DFT results

crystal & symmetry & case & theory & remark & result & lab value \\
\hline
Sc2HfN3 & P-3m1 & - & PET-OMAD-S (machine-learned potential) & - & shear modulus (Hill average) 171.2 GPa; Young's modulus (Hill average) 404.9 GPa; elastic constant C11 440.3 GPa; elastic constant C12 95.35 GPa; elastic constant C13 103.5 GPa; elastic constant C33 426.2 GPa & - \\
PdRu8 & I4/mmm & - & MACE-MPA-0 (machine-learned potential) & - & shear modulus (Hill average) 175.3 GPa; Young's modulus (Hill average) 434.6 GPa; elastic constant C11 511.7 GPa; elastic constant C12 118.6 GPa; elastic constant C13 194.3 GPa; elastic constant C33 466.6 GPa & - \\
hexagonal Ca3Ag3AsP2 & P-6 & - & r²SCAN & without LO-TO splitting & highest zone-center phonon 254 cm⁻¹ & - \\
fluorite-type PtSn2 & Fm-3m & - & AM05 & - & density of states within about 0.2 eV of the Fermi level 0.339 states/eV per atom; mean Fermi velocity 8.876 10⁵ m/s & - \\
cubic LiZrPdGa & P-43m & - & MACE-MPA-0 (machine-learned potential) & - & longitudinal speed of sound in a polycrystal 4.341 km/s; transverse speed of sound in a polycrystal 2.159 km/s; elastic Debye temperature 287.0 K & - \\
CdAl2SnO6 & P-3m1 & -1% biaxial strain in the (0001) plane & r²SCAN+D3(BJ) & - & volume 12 Å³ per atom & - \\
Pu4BiAs3 & Pm-3m & - & GGA-PBEsol & doubtful & density of states within about 0.2 eV of the Fermi level 3.835 states/eV per atom & - \\
orthorhombic Si3C2Ge & C222 & at 3 GPa & PET-OMAD-S (machine-learned potential) & - & volume 13 Å³ per atom & - \\
tetragonal Ti8Fe3Ag & P4/mmm & - & PET-OMat-S (machine-learned potential) & - & volume 15 Å³ per atom & - \\
orthorhombic Ta3MoSe8 & Imm2 & - & rev-vdW-DF2 & - & volume 22 Å³ per atom & - \\
tetragonal GeSiO4 & I41md & ε_biax = +3% in the (001) plane & r²SCAN & - & energy relative to the unstrained cell 19.59 meV/atom; mean in-plane stress, positive in tension 11.22 GPa & - \\
rhombohedral Ca2MnBr6 & R-3 & - & r²SCAN+rVV10 & - & volume 30 Å³ per atom & - \\
TiAu2Ga & P4/mmm & - & r²SCAN & - & lowest optical phonon at the zone centre (negative if imaginary) 47.80 cm⁻¹ & - \\
SbOI & P4/nmm & - & HSE06+D3 & - & calculated smallest direct gap 2.412 eV; median energy of the optical transitions 5.245 eV & - \\
rhombohedral ScHf2Ru9 & R-3m & - & GGA-PBEsol & - & volume 16 Å³ per atom & - \\
UAs & Pm-3m & - & HSE & - & magnetic moment 1.5 μB per atom & - \\
cubic CH4 & I-43m & at 0.5 GPa & HSE06+D3 & - & electron effective mass 0.64 electron masses & - \\
β-HgS & F-43m & - & AM05 & - & volume 26 Å³ per atom & volume 25.05 Å³/atom (diffraction) \\
BaGa2GeO6 & R-3 & R-3 order with 67% unlike pairs & GGA-PBEsol & - & calculated band gap 3.5 eV & - \\
CoAu3Ni3 & Imm2 & - & GGA-PBEsol & - & volume 13 Å³ per atom & - \\
orthorhombic InSb & Pmna & -3% uniaxial deformation along [001] & GGA-PBEsol & - & density of states within about 0.4 eV of the Fermi level 0.499 states/eV per atom; uniaxial stress, positive in tension -2.987 GPa & - \\
rhombohedral Bi2RuFeO6 & R-3m & - & r²SCAN & - & volume 13 Å³ per atom & - \\
trigonal CsKTeF6 & P312 & sheared by +1.2% between the [0001] and [11-20] axes & PET-OMat-S+D3(BJ) (machine-learned potential) & - & energy relative to the unstrained cell 0.046 meV/atom; shear stress 0.069 GPa & - \\
trigonal HfVMo2N4 & P3m1 & +1% (0001) biaxial strain, out-of-plane dimension fixed & r²SCAN & doubtful: the average over energy may be far from the value at the Fermi level itself, and can even change the other way & density of states within about 0.2 eV of the Fermi level 0.458 states/eV per atom & - \\
Li6UO6 & R-3m & +3% biaxial strain in the (0001) plane & r²SCAN+D4 & - & volume 12 Å³ per atom & unstrained Li6UO6 (R-3m): volume 11.35 Å³/atom (diffraction) \\
tetragonal Co3Pd5 & P4/mmm & ε_biax = +1.5% in the (001) plane & LDA & - & energy relative to the unstrained cell 4.853 meV/atom; mean in-plane stress, positive in tension 3.671 GPa & - \\
Zr2CoNiSi2 & C2/m & -1.5% uniaxial strain along [100] & OFR2 & - & density of states within about 0.2 eV of the Fermi level 0.565 states/eV per atom & - \\
tetragonal Fe7Pt3PdNi3 & P4mm & at the lattice parameters of Fe7Co3PdNi3 & r²SCAN & doubtful: it relaxed to a cell whose proportions differ from the given one's by over 8% & transverse speed of sound in a polycrystal 2.156 km/s; elastic Debye temperature 319.7 K & - \\
Cd2Zn2SeTe3 & Fmm2 & - & r²SCAN & - & volume 30 Å³ per atom & - \\
monoclinic FeCo3Ni & P21/m & - & r²SCAN & - & mean distance from the Ni site to its 12 nearest neighbours 2.489 Å & - \\
Cu4Ag5 & I4/mmm & - & EAM (force field) & - & elastic constant C44 53.87 GPa; Poisson's ratio (Hill average) 0.364; longitudinal speed of sound in a polycrystal 4.138 km/s; transverse speed of sound in a polycrystal 1.911 km/s; elastic Debye temperature 258.9 K & - \\
monoclinic K2CN2 & C2/m & - & r²SCAN & - & formation energy -0.6 eV per atom & - \\